Task: estimate the r2SCAN result for CuGa2AsS2 (I-4m2).
Answer: B_0 80 GPa

Task: estimate the r2SCAN+rVV10 result for Bi(IO3)(SO4) (P2_1/c).
Answer: B_0 42 GPa

Task: estimate the r2SCAN+rVV10 result for GeOsSe (Pmn2_1).
Answer: B_0 159 GPa

Task: estimate the r2SCAN+U+rVV10 result for BeCo2O4 (Fd-3m).
Answer: B_0 251 GPa

Task: estimate the r2SCAN+rVV10 result for YBiO4 (P2/c).
Answer: B_0 144 GPa

Task: estimate the r2SCAN+rVV10 result for hexagonal GaTe (P6_3/mmc).
Answer: B_0 26 GPa
When GaTe (C2/m) is measured, the bulk modulus is 36.1 GPa (high-pressure diffraction).

Q: What does r2SCAN give for LuAgMg4S6 (Fddd)?
A: The B_0 is 85 GPa.

Q: What does r2SCAN+U give for Bi3Fe5O12 (R3c)?
A: The B_0 is 147 GPa.